Calculated properties

With r2SCAN meta-GGA, we obtain for Sr2YPtO6 in Fm-3m an E_f of -2.45 eV atom⁻¹.
Calculations on Y8Ag2Ga in C2/m with r2SCAN meta-GGA yield an E_f of -0.23 eV atom⁻¹.
With r2SCAN meta-GGA, we obtain for monoclinic Mg-Rh compound Mg₁₃Rh in C2/m an E_f of -0.11 eV atom⁻¹.
With r2SCAN meta-GGA, we obtain for tetragonal silver tantalum oxide (AgTa₂O₆) in P4/mmm an E_f of -2.33 eV atom⁻¹.
Calculations on orthorhombic barium copper aluminum phosphide (BaCuAlP₂) in Cmme with r2SCAN meta-GGA yield an E_f of -0.79 eV atom⁻¹.
Calculations on D022-ScAl3 in I4/mmm with r2SCAN meta-GGA yield an E_f of -0.38 eV atom⁻¹. When ScAl3 (L12 ordered cubic, Pm-3m) is measured, the formation enthalpy is -174 kJ/mol (300 K).
With r2SCAN+rVV10, we obtain for C7H4Cl2O in P21/c an E_f of -0.14 eV atom⁻¹.
Calculations on orthorhombic iridium zinc boride (Ir₁₁Zn₆B₆) in Pmmm with r2SCAN meta-GGA yield an E_f of -0.31 eV atom⁻¹.
Calculations on La2Cu2Si in C2/m with r2SCAN meta-GGA yield an E_f of -0.41 eV atom⁻¹.
With r2SCAN meta-GGA, we obtain for tetragonal Sc-Ta-Pd compound Sc₃TaPd₁₂ in P4/mmm an E_f of -0.79 eV atom⁻¹.
Calculations on trigonal Pt-Cu-Zn compound Pt₃Cu₂Zn in P3̄m1 with r2SCAN meta-GGA yield an E_f of -0.33 eV atom⁻¹.
With r2SCAN meta-GGA, we obtain for ZrTa2Fe3 in P4/mmm an E_f of -0.05 eV atom⁻¹.
With r2SCAN+rVV10, we obtain for orthorhombic CsAg₂Br₂Cl in Cmcm an E_f of -1.03 eV atom⁻¹.
With r2SCAN meta-GGA, we obtain for tetragonal Pt-Ag compound PtAg₅ in P4/mmm an E_f of -0.01 eV atom⁻¹.
Calculations on orthorhombic barium iron nitride (BaFeN₃) in Pmc2₁ with r2SCAN meta-GGA yield an E_f of -0.43 eV atom⁻¹.
Calculations on PrSc3(BO3)4 in C2/c with r2SCAN meta-GGA yield an E_f of -3.28 eV atom⁻¹.